Calculated properties

At the RPBE+D3 level, a sheet of 4H-tin diselenide (1L) shows a calculated smallest direct gap of 1.169 eV. When bulk SnSe2 (CdI2 type (C6), P-3m1) is measured, the smallest direct gap is 1.62 eV (direct transition, optical absorption). According to HSE06@PBE, a (11-20)-oriented surface of trigonal Ge2Si in P3m1, trigonal (7.9 Å film with H-terminated surfaces) has a calculated smallest direct gap of 1.835 eV. At the GGA-PBE level, a (101)-oriented surface of tetragonal SnSi2 (tin silicide) in I4_1/amd, tetragonal (12.0 Å film with H-terminated surfaces) shows a calculated smallest direct gap of 0.621 eV. At the r²SCAN level, a (110) film of gallium antimonide (about 9 Å thick, with phosphorus in place of the outermost antimony) shows a calculated smallest direct gap of 0.675 eV. According to rVV10, a (100) film of titanium dioxide (slab thickness of about 14 Å) has a calculated smallest direct gap of 2.178 eV. According to LDA, a sheet of Tl2O in R-3m (1 layer) has a calculated smallest direct gap of 0.838 eV. At the HSE06@PBE level, BaHCl in P4/nmm shows a calculated smallest direct gap of 4.319 eV. At the LDA level, a sheet of CdI2-type hafnium diselenide (2 ML) shows a calculated smallest direct gap of 1.247 eV. Measurements on bulk HfSe2 (1T, P-3m1) find a smallest direct gap of 2.02 eV (reflectivity). At the HSE06@PBE level, a sheet of hexagonal boron nitride in P-6m2, hexagonal (5 ML) shows a calculated smallest direct gap of 5.894 eV. Measurements on BN (hexagonal layered, P63/mmc) find a smallest direct gap of 6.36 eV (film, 300 K, photocurrent excitation spectroscopy). At the LDA level, a sheet of monoclinic HfZrSeS5 in Pm, monoclinic (1L) shows a calculated smallest direct gap of 0.852 eV. According to HSE06@PBE, rhombohedral Mg2AsI in R3m, rhombohedral has a calculated smallest direct gap of 1.449 eV. According to HSE06@PBE, orthorhombic tridymite (silica) in C222_1, orthorhombic has a calculated smallest direct gap of 7.294 eV. As measured, SiO2 (P42/mnm) has an optical gap of 8.75 eV (single crystal, 290 K, optical absorption threshold). At the BLYP+D3 level, a sheet of orthorhombic antimony selenide in Pnma, orthorhombic (1L) shows a calculated smallest direct gap of 0.955 eV. Experimentally, bulk Sb2Se3 (orthorhombic, Pnma) has a smallest direct gap of 1.17 eV (298 K). According to PBE+D3(BJ), a sheet of monoclinic Mo3SSe4Te in Cm, monoclinic (2 ML) has a calculated smallest direct gap of 1.158 eV. According to PBE0@PBE, a (110)-oriented surface of rock-salt magnesium oxide (7.5 Å thick layer) has a calculated smallest direct gap of 4.183 eV. In the lab, bulk MgO (Fm-3m) shows a band gap of 7.8 eV (direct). According to HSE06@PBE, a sheet of rhombohedral Ta2Mo2O11 (tantalum molybdenum oxide) in R-3m, rhombohedral (1L) has a calculated smallest direct gap of 4.476 eV. According to PBE0@PBE, a (010)-oriented surface of orthorhombic YIn2N3 (yttrium indium nitride) in Immm, orthorhombic (4.8 Å thick layer) has a calculated smallest direct gap of 2.026 eV. At the LDA level, a sheet of PbZnSeTe in R3m (2 layers) shows a calculated smallest direct gap of 1.020 eV. According to HSE, a sheet of I-copper tungsten sulfide in I-42m, tetragonal (3 ML) has a calculated smallest direct gap of 2.789 eV. According to HSE06@PBE, a sheet of Bi2Sb2S3Te2Se in Cm (1 layer) has a calculated smallest direct gap of 1.309 eV. According to HSE06@PBE, a sheet of trigonal SnGe2S3Se3 in P31m, trigonal (2 ML) has a calculated smallest direct gap of 1.284 eV. According to GGA-PBE, a (110)-oriented surface of zinc-blende SiGe (4.0 Å film with H-terminated surfaces) has a calculated smallest direct gap of 2.160 eV. At the LDA level, a sheet of monoclinic As2Sb2Se3Te3 in Cm, monoclinic (1L) shows a calculated smallest direct gap of 0.458 eV. At the BLYP level, a (11-20)-oriented surface of trigonal Al2NP in P3m1, trigonal (5.2 Å thick layer) shows a calculated smallest direct gap of 1.514 eV.